evGW0@r2SCAN run on B3 beryllium selenide, under biaxial strain of +2.4% in the (111) plane, other dimensions fixed finished: theoretical smallest direct gap = 5.617 eV; vs experimental value: unstrained BeSe (zincblende, F-43m): smallest direct gap 5.5 eV (direct gap at zone centre)
r2SCAN+D3(BJ) run on Lu4S3O4 (Amm2) finished: m_e* = 0.33 m_0
r2SCAN run on Sc2InAlN4 (Pm), under uniaxial strain of +2% in the [010] direction (remark: without LO-TO splitting) finished: highest-frequency Γ mode without LO–TO splitting = 672 cm^-1
LDA run on Ti2SiPTe2 (P-4m2) finished: density of states N(E) averaged over approximately E_F ± 0.2 eV = 0.350 states/eV per atom
HSE06 run on Cu2Al2SeS3 (C2), -1% uniaxial strain along [010] finished: theoretical bandgap = 2.88 eV
PBEsol run on Sn2HfSiO8 (C2/m) (remark: without LO-TO splitting) finished: highest-frequency Γ mode without LO–TO splitting = 786 cm^-1
PBEsol run on CaCo2O6 (P-31m), under uniaxial strain of +2.25% in the [11-20] direction finished: volume = 11.2 Å3/atom
r2SCAN run on RuCoAl (Cmcm), under biaxial strain of -0.8% in the (001) plane finished: a-axis length = 4.183 Å, b = 8.629 Å, length of lattice vector c = 4.244 Å, theoretical density = 8.109 g/cc, mean nearest-neighbour distance = 2.475 Å, minimum first-shell distance around Co = 2.465 Å
RPA@r2SCAN run on NaPSe2 (R3m) finished: ΔE_f = -0.40 eV atom⁻¹
PBEsol run on MgLi2SnTe4 (I-4), under 2 GPa (remark: without LO-TO splitting) finished: highest-frequency Γ mode without LO–TO splitting = 377 cm^-1
HSE06 run on Mn3BiI3 (Pm), on the lattice of Zn3BiI3 finished: maximum local spin moment = 4.685 μ_B
PET-OMAD-S (machine-learned potential) run on Ti2S (P63/mmc) (remark: without LO-TO splitting) finished: highest-frequency Γ mode without LO–TO splitting = 368 cm^-1
PBEsol run on cubic BaFeO3 (Pm-3m) (remark: without LO-TO splitting) finished: highest-frequency Γ mode without LO–TO splitting = 444 cm^-1
WC run on NaYSSe (R3m) finished: volume = 23.5 Å3/atom
BEEF-vdW run on LaYH4 (P4/mmm), superlattice, 1/1 stacking finished: ρλ figure of merit for c-axis transport = 17.97 10⁻¹⁶ Ω m²
PBEsol run on HfTiSnO6 (P312) finished: hole eff. mass (directional harmonic avg.) = 1.189 m_0, shear modulus (VRH average) = 105.7 GPa, polycrystalline Young's modulus (Hill) = 270.1 GPa, maximum zone-centre phonon frequency ω_max of the modelled cell = 708.8 cm^-1, ΔE_mix vs. P-31m Ti2SnO6 and P-31m Hf2SnO6 = 11.18 meV atom⁻¹, VRH Poisson's ratio = 0.278
r2SCAN run on Sr2ZnSbBi (Pmmn) finished: ΔE_f = -0.94 eV atom⁻¹
HSE06 run on PtInSn (F-43m) (remark: doubtful) finished: density of states N(E) averaged over approximately E_F ± 0.4 eV = 0.262 states/eV per atom
GFN1-xTB (tight binding) run on Si5Sn (I-4m2) finished: volume = 23.4 Å3/atom
PBEsol run on CsLiTe (P4/nmm) (remark: without LO-TO splitting) finished: highest-frequency Γ mode without LO–TO splitting = 311 cm^-1
GW (G0W0@r2SCAN) run on NaLiTiF6 (P312) finished: theoretical smallest direct gap = 9.004 eV
HSE06 run on HfV2Rh9 (P-3m1), +1.6% biaxial strain in the (0001) plane finished: volume = 14.1 Å3/atom
HSE06 run on Cd2Sn2P3Sb (C2), under biaxial strain of +3% in the (010) plane finished: theoretical smallest direct gap = 0.521 eV
r2SCAN run on Rb3PSe4 (I-43m) finished: volume = 35.0 Å3/atom
HSE06 run on Zr2CdC (P63/mmc), at the lattice parameters of Zr2InC finished: density of states N(E) averaged over approximately E_F ± 0.2 eV = 0.463 states/eV per atom
SevenNet-l3i5 (machine-learned potential) run on MgZnPbSnTe4 (P2/m) finished: bulk modulus = 42 GPa
HSE06 run on TiNbO4 (I-4m2) finished: density of states N(E) averaged over approximately E_F ± 0.4 eV = 0.142 states/eV per atom, spin polarization near E_F = 65.62 %, maximum local spin moment = 0.629 μ_B
mTASK run on LiScRhP (F-43m) finished: hole eff. mass (directional harmonic avg.) = 0.257 m_0
BEEF-vdW run on HgCd3O4 (Pmmm), under uniaxial strain of -1.5% in the [010] direction (remark: without LO-TO splitting) finished: highest-frequency Γ mode without LO–TO splitting = 374 cm^-1
r2SCAN+D3(BJ) run on sulfuric acid (C2/c), under 6 GPa finished: volume = 8.6 Å3/atom; vs experimental value: H2SO4 (C2/c) at ambient pressure: volume 11.15 Å³/atom (diffraction)
LDA+U run on RuCoPbO6 (P312), under 4 GPa finished: theoretical bandgap = 0.00 eV
MACE-MPA-0 (machine-learned potential) run on Sc2Ru2Al (Immm) (remark: without LO-TO splitting) finished: highest-frequency Γ mode without LO–TO splitting = 353 cm^-1